Computed values

According to r²SCAN, trigonal copper iridium silicide (Cu<sub>3</sub>Ir<sub>4</sub>Si<sub>2</sub>) (space group P-3m1, #164) (remark: without LO-TO splitting) has a highest Γ-point phonon frequency of 328 cm^-1.
According to SevenNet-l3i5 (machine-learned potential), YScZr (space group P3m1) (remark: without LO-TO splitting) has a highest Γ-point phonon frequency of 225 cm^-1.
In the lab, unstrained CdO (rocksalt, Fm-3m) shows a highest zone-centre phonon of 262 cm⁻¹ (infrared measurements). According to PET-OMat-S+D3(BJ) (machine-learned potential), rhombohedral cadmium oxide (CdO) (space group R3m, #160) (uniaxially strained by -2% along [0001]) (remark: without LO-TO splitting) has a highest Γ-point phonon frequency of 439 cm^-1.
At the r²SCAN level, tetragonal ordered Sn<sub>0.5</sub>Si<sub>0.5</sub>O<sub>2</sub> (space group I4<sub>1</sub>/a, #88) (remark: without LO-TO splitting) shows a highest Γ-point phonon frequency of 910 cm^-1.